LiGaSe2 (I-42d); mBEEF; volume 23 Å³/atom [experiment: LiGaSe2 (Pna21): volume 22.98 Å³/atom (diffraction)]
Ti4RuCu (#123); optPBE-vdW; density of states within about 0.2 eV of the Fermi level 0.762 states/eV per atom